[LDA] hexagonal GaI₃O₉ [P6₃, no. 173]: computed band gap = 3.00 eV [experimental value: band gap = 3.94 eV (powder, optical measurement)]
[PBE+U] columbite-type tin dioxide: computed band gap = 1.10 eV [experimental value: SnO2 (Pbcn): band gap = 3.74 eV (film, optical transmission)]
[PBE0@PBE] NaMgBO3 [C2/c]: computed band gap = 6.38 eV
[HSE06@PBE] cubic tungsten trioxide [Pm-3m, no. 221], +1% uniaxial strain along [001]: computed band gap = 2.13 eV [experimental value: unstrained WO3 (P21/c): band gap = 2.8 eV (approximate)]
[GGA-PBEsol] fluorite hafnium oxide: computed band gap = 3.75 eV [experimental value: HfO2 (monoclinic, P21/c): band gap = 5.7 eV]
[LDA] L12 Ir₃Ta, +2.25% biaxial strain in the (001) plane, other dimensions held: computed band gap = 0.00 eV
[HSE06@PBE] monoclinic Cd₄SSe₂Te [Pm, no. 6], +0.75% uniaxial strain along [010]: computed band gap = 0.98 eV
[WC] AlSb [F-43m], +1.5% biaxial strain in the (110) plane: computed band gap = 0.92 eV [experimental value: unstrained AlSb (sphalerite, F-43m): band gap = 1.6 eV (298 K)]
[WC] orthorhombic PZT 50/50 [Imm2, no. 44], +3% shear strain between [010] and [001]: computed band gap = 2.36 eV
[r²SCAN] ε-zirconium dihydride [I4/mmm, no. 139], at 8 GPa: computed band gap = 0.00 eV
[LDA] body-centered cubic molybdenum, +1.2% uniaxial strain along [111]: computed band gap = 0.00 eV [experimental value: unstrained Mo (Im-3m): band gap = 0 eV (a metal, no gap)]
[GGA-PBEsol] cubic vanadium cobalt silicide (VCoSi) [F-43m, no. 216]: computed band gap = 0.54 eV